With r2SCAN, we obtain for CoScSi2Zr (C2/m) an a-axis length of 9.858 angstrom, a unit-cell edge length b of 3.898 angstrom and a cell length c of 9.388 angstrom.
Calculations on Pt3Al (P4/mbm) with r2SCAN yield an a-axis length of 5.473 angstrom and a cell length c of 7.875 angstrom. Experiment gives it a = 5.465, c = 7.804 Å (GaPt3 type, powder XRD with LaB6 standard).
Calculations on Sr2PdAg3Zn4 (P-4m2) with r2SCAN yield an a-axis length of 4.557 angstrom and a cell length c of 10.21 angstrom.
Calculations on the Cd(Ga) defect (site 1 of 2) in GaInSe2 (R3m) (1 in 8) with r²SCAN+D3(BJ) yield an a-axis length of 3.922 angstrom, a cell length c of 48.74 angstrom, an average bond length at the dopant site (4 nearest neighbors) of 2.605 angstrom and a change in average atomic volume of 0.431 %.
Calculations on the Zn(Mg) defect (4-fold site) in Mg2O4Si (Cmc21) (1 in 12) with HSE06 yield an a-axis length of 2.759 angstrom, a unit-cell edge length b of 9.386 angstrom, a cell length c of 9.377 angstrom and a change in average atomic volume of 0.347 %.
Calculations on C5Nb2Ta3 (Immm) with r2SCAN yield an a-axis length of 3.158 angstrom, a unit-cell edge length b of 4.475 angstrom, a cell length c of 15.80 angstrom, a mass density of 11.73 g cm⁻³, a mean distance to the closest neighbouring atom of 2.229 angstrom and a smallest interatomic separation of 2.224 angstrom.
With HSE06, we obtain for the Sn(Ge) defect in thortveitite-type Ge2O7Sc2 (C2/m) (1 in 6) an a-axis length of 6.503 angstrom, a unit-cell edge length b of 8.789 angstrom, a cell length c of 5.010 angstrom, an average bond length at the dopant site (4 nearest neighbors) of 1.932 angstrom and a change in average atomic volume of 2.081 %.
With r2SCAN, we obtain for Na substituting for Ca (next to 4 Au and 3 Pt) in Ca2PtAu (Amm2) (1 in 12) an a-axis length of 4.409 angstrom, a unit-cell edge length b of 3.973 angstrom, a cell length c of 10.84 angstrom, an average bond length at the dopant site (7 nearest neighbors) of 3.104 angstrom and a change in average atomic volume of -0.624 %.
Calculations on the Bi(Ge) defect in GeO5Sr3 (P-43m) (1 in 4) with r2SCAN yield an a-axis length of 5.371 angstrom, an average bond length at the dopant site (4 nearest neighbors) of 2.084 angstrom and a change in average atomic volume of 3.888 %.
With HSE06, we obtain for BC3K2N3 (Fdd2) an a-axis length of 10.82 angstrom, a unit-cell edge length b of 13.49 angstrom and a cell length c of 9.030 angstrom.
Calculations on Si2W (Cmcm) with r2SCAN yield an a-axis length of 3.211 angstrom, a unit-cell edge length b of 12.28 angstrom, a cell length c of 4.158 angstrom, a mass density of 9.726 g cm⁻³, a mean distance to the closest neighbouring atom of 2.585 angstrom and a mean separation ⟨d⟩ between silicon and its 10 closest neighbors of 2.633 angstrom. Measurements on Si2W (tetragonal, I4/mmm) find a density of 9.87 g/cm³ (theoretical density).
Calculations on the Cu(Mo) defect in wolframite-type MoNiO4 (1 in 4) with r2SCAN (remark: not the ground state) yield an a-axis length of 4.441 angstrom, a unit-cell edge length b of 5.494 angstrom, a cell length c of 4.892 angstrom, an average bond length at the dopant site (6 nearest neighbors) of 2.021 angstrom and a change in average atomic volume of -5.153 %.
With r2SCAN, we obtain for Sr14CaMg (P4/mmm) an a-axis length of 8.536 angstrom and a cell length c of 11.67 angstrom.
With r2SCAN, we obtain for AlS2Sn (R-3m) an a-axis length of 3.474 angstrom, a cell length c of 24.30 angstrom, a mass density of 4.114 g cm⁻³, a mean distance to the closest neighbouring atom of 2.481 angstrom and a smallest interatomic separation of 2.393 angstrom.
With r2SCAN, we obtain for In8P7Sb (R3m) an a-axis length of 4.231 angstrom and a cell length c of 83.14 angstrom.
With r2SCAN, we obtain for the Ta(Zr) defect (site 4 of 4) in O11Sr4Zr4 (P1) (1 in 8) an a-axis length of 5.805 angstrom, a unit-cell edge length b of 5.798 angstrom, a cell length c of 8.203 angstrom, an average bond length at the dopant site (6 nearest neighbors) of 2.018 angstrom and a change in average atomic volume of -0.864 %.
With r2SCAN, we obtain for Ag substituting for In in PdAu4In2 (Cmmm) (1 in 8) an a-axis length of 7.751 angstrom, a unit-cell edge length b of 8.627 angstrom, a cell length c of 4.020 angstrom, an average bond length at the dopant site (10 nearest neighbors) of 2.910 angstrom and a change in average atomic volume of -0.630 %.
With r2SCAN, we obtain for the P(S) defect in SSeTlY (P63mc) (1 in 8) an a-axis length of 4.093 angstrom, a cell length c of 15.19 angstrom, an average bond length at the dopant site (3 nearest neighbors) of 2.806 angstrom and a change in average atomic volume of -0.411 %.
Calculations on MoS8TaV2 (Pmm2) with r²SCAN+D3(BJ) yield an a-axis length of 3.217 angstrom, a unit-cell edge length b of 12.09 angstrom and a cell length c of 5.575 angstrom.
Calculations on Sn substituting for Ga (next to 1 As, 2 P and 1 Sb) in Ga3PAsSb (Pmn21) (1 in 12) with r2SCAN yield an a-axis length of 4.103 angstrom, a unit-cell edge length b of 12.44 angstrom, a cell length c of 5.767 angstrom, an average bond length at the dopant site (4 nearest neighbors) of 2.660 angstrom and a change in average atomic volume of 3.429 %.
With PBEsol, we obtain for OSeU (P4/nmm) an a-axis length of 3.812 angstrom, a cell length c of 6.955 angstrom, a mass density of 10.94 g cm⁻³, a mean distance to the closest neighbouring atom of 2.530 angstrom and a smallest interatomic separation of 2.302 angstrom. Experiment gives it a = 3.904, c = 6.982 Å (tetragonal) and a density of 10.4 g/cm³ (tetragonal).
With HSE06, we obtain for the Te(I) defect (site 1 of 2) in BiI6NaTl2 (R3) (1 in 18) an a-axis length of 8.458 angstrom, a cell length c of 21.65 angstrom, an average bond length at the dopant site (4 nearest neighbors) of 3.236 angstrom and a change in average atomic volume of -0.699 %.
Calculations on the Sb(Cr) defect in CrMnPd6 (P4/mmm) (1 in 4) with r2SCAN yield an a-axis length of 3.915 angstrom, a cell length c of 7.815 angstrom, an average bond length at the dopant site (12 nearest neighbors) of 2.789 angstrom and a change in average atomic volume of 1.256 %.
With r2SCAN, we obtain for Al substituting for B in hR24-WB3 (R-3m) (1 in 24) an a-axis length of 5.291 angstrom, a cell length c of 9.398 angstrom, an average bond length at the dopant site (3 nearest neighbors) of 1.977 angstrom and a change in average atomic volume of 3.522 %.
Calculations on a thin film exposing the (11-20) face of CMo2Ta (about 8 Å thick (on the ordered crystal's own axes)) with PBEsol yield an a-axis length of 5.190 angstrom, a unit-cell edge length b of 14.20 angstrom, a mean distance to the closest neighbouring atom of 2.216 angstrom and a thickness t measured between outermost atomic centres of 6.264 angstrom.
With r2SCAN, we obtain for BaBe2ZnB2O6F2 (P-3) an a-axis length of 4.599 angstrom and a cell length c of 7.684 angstrom. Measurements on it find a = 4.6, c = 7.704 Å (293 K, X-ray diffraction).
With HSE06, we obtain for HgInPS (Cm) an a-axis length of 4.174 angstrom, a cell length c of 20.53 angstrom, a mass density of 6.087 g cm⁻³, a mean distance to the closest neighbouring atom of 2.496 angstrom and a mean separation ⟨d⟩ between mercury and its 4 closest neighbors of 2.594 angstrom.
Calculations on the Mo(Al) defect in Rh2O3(II)-type Al2O3 (6.25% Mo) with HSE06 yield an a-axis length of 7.051 angstrom, a unit-cell edge length b of 4.837 angstrom, a cell length c of 4.969 angstrom, an average bond length at the dopant site (6 nearest neighbors) of 2.069 angstrom and a change in average atomic volume of 2.413 %.
With r2SCAN, we obtain for Au3Nb13 (Pmmm) an a-axis length of 5.234 angstrom, a unit-cell edge length b of 5.235 angstrom and a cell length c of 10.46 angstrom.
With r2SCAN, we obtain for the Sb(Bi) defect in Bi6In8Mg (R-3) (1 in 12) an a-axis length of 8.610 angstrom, a cell length c of 22.53 angstrom, an average bond length at the dopant site (7 nearest neighbors) of 3.113 angstrom and a change in average atomic volume of -0.494 %.
Calculations on CdPb2SSe2 (I4mm) with HSE06 yield an a-axis length of 4.247 angstrom, a cell length c of 17.69 angstrom, a mass density of 7.461 g cm⁻³, a mean distance to the closest neighbouring atom of 2.781 angstrom and a smallest interatomic separation of 2.634 angstrom.
Calculations on the In(Zn) defect in F2Sr2Te2Zn (P-4m2) (1 in 4) with r2SCAN yield an a-axis length of 4.264 angstrom, a cell length c of 9.562 angstrom, an average bond length at the dopant site (4 nearest neighbors) of 2.921 angstrom and a change in average atomic volume of 3.452 %.